Computed values

At the AM05 level, NbRu2Al (P4/mmm) (-1% biaxial strain in the (100) plane) shows a density of electronic states g(E) within roughly 0.2 eV on either side of the Fermi level of 0.303 states/eV per atom, an average Fermi velocity of 4.576 10⁵ m/s, an E_strain of 4.436 meV per atom and a mean in-plane normal stress in the tension-positive convention of -4.659 GPa.
At the DFT (r2SCAN) level, CaIrPb2 (Cmcm, no. 63) ((001) biaxial strain, ε = +1%) shows a calculated bandgap energy of 0.00 eV.
According to PET-OMat-S (machine-learned potential), AlTaTi2 (P4/mmm, no. 123) has a volume per atom of 17.1 Å³ per atom.
In the lab, ScNbO4 (monoclinic wolframite-type, P2/c) shows a band gap of 4.8 eV (powder, UV-vis diffuse reflectance). According to GW (G0W0@r2SCAN), scandium niobate (ScNbO4) (C2/c, no. 15) has a calculated smallest valence-to-conduction band gap at the same k-point of 5.143 eV.
At the MACE-MPA-0 (machine-learned potential) level, AuIn4Ni7 (P-6m2, no. 187) (remark: without LO-TO splitting) shows a maximum zone-center phonon frequency (no LO-TO splitting) of 227 cm^-1.
According to hybrid DFT (HSE06), Pd3Si (Pm-3m, no. 221) has a volume per atom of 14.1 Å³ per atom.
At the SevenNet-l3i5 (machine-learned potential) level, Sc8C2N2Se3S (C2/m) (-1.5% biaxial strain in the (001) plane) shows an E_strain of 4.972 meV per atom and a mean in-plane normal stress in the tension-positive convention of -3.430 GPa.
Measurements on SnO2 (P42/mnm) find a volume of 11.97 Å³/atom (diffraction). According to DFT (PBEsol), stannic oxide (SnO2) (P1, no. 1) has a volume per atom of 26.8 Å³ per atom.